DFT results

tetragonal AlAsO4 (space group I-4) by PBE+D3 => average volume per atom 16 A^3/atom; vs measured: AlAsO4 (P3121): volume = 13.63 Å³/atom (293 K, diffraction)
monoclinic TiVSiGe (space group Cm) by PET-OMat-S (machine-learned potential) => average volume per atom 15 A^3/atom
monoclinic Pt8GeSi7 (space group Pm) by DFT (PBEsol) => average volume per atom 15 A^3/atom
MgZnSe2 (space group P-4m2) by PET-MAD-S 1.6 (machine-learned potential) => average volume per atom 24 A^3/atom
rhombohedral LiCuBi2O6 (lithium copper bismuth oxide) (space group R32) by DFT (PBE) => average volume per atom 13 A^3/atom
tetragonal NaAgCl2 (sodium silver chloride) (space group P4/mmm) by PET-OMAD-S (machine-learned potential) => average volume per atom 21 A^3/atom
monoclinic intermetallic AgAl3 (space group C2/m) by DFT (PBE) => average volume per atom 17 A^3/atom
alpha-GeTe (space group R3m) by DFT (PBE) => average volume per atom 28 A^3/atom; vs measured: GeTe (Fm-3m): volume = 27.16 Å³/atom (diffraction)
tetragonal intermetallic ZrCrRu2 (space group P4/mmm) by DFT (PBE) => average volume per atom 16 A^3/atom
orthorhombic intermetallic MgAl2 (space group Cmcm) by PET-MAD-S 1.6 (machine-learned potential) => average volume per atom 18 A^3/atom
monoclinic Ge2BiSbTe2Se3 (space group Cm) by DFT (PBEsol) => average volume per atom 28 A^3/atom
orthorhombic ZrTa4C5 (zirconium tantalum carbide) (space group Immm) by DFT (PBE) => average volume per atom 12 A^3/atom
orthorhombic intermetallic MgPtZn (space group Imma) by DFT (PBEsol) => average volume per atom 16 A^3/atom
rhombohedral intermetallic TaCu (space group R-3m) by ADP (force field) (remark: doubtful: it relaxed to a cell whose proportions differ from the given one's by over 8%) => average volume per atom 16 A^3/atom
orthorhombic intermetallic TaWMo (space group Fmm2) by DFT (PBE) => average volume per atom 17 A^3/atom
hexagonal intermetallic LaTiAl4 (space group P6/mmm) by DFT (r2SCAN) => average volume per atom 20 A^3/atom